Simulation summary

[WC] Al₂CaAs₂ [R3̄m]: atomic volume = 23.2 Å3/atom
[HSE06] Sc4TiO8 [C2/m]: atomic volume = 12.2 Å3/atom
[r²SCAN] lanthanum niobate [Cmc2₁]: atomic volume = 13.7 Å3/atom [experiment: LaNbO4 (C2/c): volume 13.85 Å³/atom (diffraction)]
[PET-OMAD-S (machine-learned potential)] ordered In₀.₅Al₀.₅As₀.₅Sb₀.₅ [Pmmn] (remark: doubtful: it relaxed to a cell whose proportions differ from the given one's by over 8%): atomic volume = 22.4 Å3/atom
[HISS] AuV [P4/mmm]: atomic volume = 15.1 Å3/atom
[rVV10] Hf3Sn2S5Se5 [P3m1]: atomic volume = 24.7 Å3/atom
[r²SCAN] Al₄NP₂As [Pmm2], uniaxial [001] strain of -0.5%: atomic volume = 17.9 Å3/atom
[PET-OMAD-S (machine-learned potential)] vacancy-ordered double perovskite Rb2SnCl6 [Fm-3m]: atomic volume = 28.6 Å3/atom [experiment: volume 28.94 Å³/atom (diffraction)]
[SOGGA11] Rb2AuCuS2 [C2/m]: atomic volume = 39.9 Å3/atom
[LDA] ordered HgSe₀.₂Te₀.₈ [R3m]: atomic volume = 32.7 Å3/atom
[r²SCAN] magnesium nitride [P6₃/mmc], biaxially strained by -0.75% in the (0001) plane: atomic volume = 12.4 Å3/atom
[r²SCAN] InB₃N₄ [P4̄3m]: atomic volume = 8.1 Å3/atom